DFT results

At the r²SCAN level, GeBi2S2Te2 in Pmm2 (at 1 GPa) shows a volume of 30.0 Å³/atom.
According to HSE06+D3, BiCl3 in Pmmn has a volume of 30.1 Å³/atom. When BiCl3 (Pna21) is measured, the volume is 27.58 Å³/atom (diffraction).
According to r²SCAN, SnGa5Ba5 in P-6m2 (biaxial ε∥ = +2.4%, (0001) plane) has a volume of 31.8 Å³/atom.
At the PBEsol level, GaZnY in Imm2 (uniaxially strained by -1% along [001]) shows a volume of 19.2 Å³/atom.
At the r²SCAN level, Ga2Te3 in Imm2 shows a volume of 32.2 Å³/atom.
At the PBEsol level, BiTaNa2O6 in R3 shows a volume of 12.5 Å³/atom.
At the PET-MAD-S 1.6 (machine-learned potential) level, Li2MgSiS4 in C2 shows a volume of 20.3 Å³/atom.
At the HSE06 level, NiAs-type NbS (uniaxially strained by -0.75% along [11-20]) shows a volume of 15.2 Å³/atom. Experiment gives unstrained NbS (P63/mmc) a volume of 15.42 Å³/atom (diffraction).
At the r²SCAN level, V6O in P-31m shows a volume of 12.4 Å³/atom.
According to r2SCAN+SOC, ScIn3AlN5 in Imm2 (+1% biaxial strain in the (001) plane) has a volume of 14.3 Å³/atom.
According to SevenNet-l3i5 (machine-learned potential), HfAg2TeO6 in R3 has a volume of 14.5 Å³/atom.
According to MACE-MPA-0 (machine-learned potential), Hg2SiTe4 in I-42m has a volume of 36.1 Å³/atom.
At the LAK level, Bi2CdGa in Fm-3m shows a volume of 29.9 Å³/atom.
According to r²SCAN, VGaO4 in I4_1/amd has a volume of 11.6 Å³/atom.
According to HSE06, Sn2Cd3Se4Te in Imm2 has a volume of 33.5 Å³/atom.
According to r²SCAN, ZrTi7S8 in P-6m2 has a volume of 15.3 Å³/atom.